FeO [Fm-3m] (started as R-3m) was studied in CHGNet 0.3.0 (machine-learned potential), where its average volume per atom equals 10.6 Å³/atom. When it is measured, the volume is 10.12 Å³/atom (298 K, diffraction).
Within PET-OMat-S (machine-learned potential), Mo5TaN6 [Cm] is found to have an average volume per atom of 10.3 Å³/atom.
Within WC, MoW2O9 [Cmmm] (remark: doubtful: it includes the strain energy of another functional's geometry) is found to have an enthalpy of formation of -2.06 eV/atom.
3C-AlN was studied in AM05, where its shear modulus (VRH average) equals 119.5 GPa, its isotropic Young's modulus in the Voigt–Reuss–Hill (VRH) scheme equals 299.1 GPa, its energy relative to wurtzite equals 22.76 meV per atom, its Voigt-Reuss-Hill Poisson ratio ν_VRH equals 0.252 and its Vickers hardness (empirical model) equals 18.04 GPa. In the lab, AlN (P63mc) shows a shear modulus of 135 GPa (isotropic average of measured elastic constants), a Young's modulus of 330 GPa (substrate ceramic) and a Poisson's ratio of 0.25 (ceramic, hot-pressed). In the lab, AlN (hexagonal, P63mc) shows a microindentation hardness of 12 GPa.
Within GLLB-SC, AlGa2As3 [Imm2] is found to have an effective mass of electrons of 0.08 m_e.
Within PET-OMat-S (machine-learned potential), LiSbTe2 [Imma] is found to have a shear modulus (VRH average) of 20.17 GPa, an isotropic Young's modulus in the Voigt–Reuss–Hill (VRH) scheme of 52.07 GPa, an ω_max(Γ) of the simulation cell of 222.7 cm-1, an energy relative to the ordered R-3m structure of 24.11 meV per atom, a Voigt-Reuss-Hill Poisson ratio ν_VRH of 0.291 and a polycrystalline longitudinal elastic wave velocity vl of 3.499 km s⁻¹.
Within r²SCAN, PtMn3C [P-4m2] is found to have an enthalpy of formation of -0.37 eV/atom.
YLuO3 [P3m1] (at 10 GPa) was studied in HSE06@PBE (remark: doubtful), where its calculated minimum direct band gap equals 6.760 eV.